With SevenNet-0 (machine-learned potential), we obtain for trigonal InGaAlAs3 (P3m1) a mean atomic volume of 25.6 A^3/atom.
With DFT-r2SCAN, we obtain for B2 YMg (Pm-3m) a mean atomic volume of 27.8 A^3/atom. Measurements on it find a volume of 27.20 Å³/atom (diffraction).
Calculations on orthorhombic MgZnO2 (Pmmn) (+3.6% uniaxial strain along [001]) with DFT-PBE yield a mean atomic volume of 10.1 A^3/atom.
With DFT (LDA), we obtain for MnFePt6 (P4/mmm) a mean atomic volume of 14.1 A^3/atom.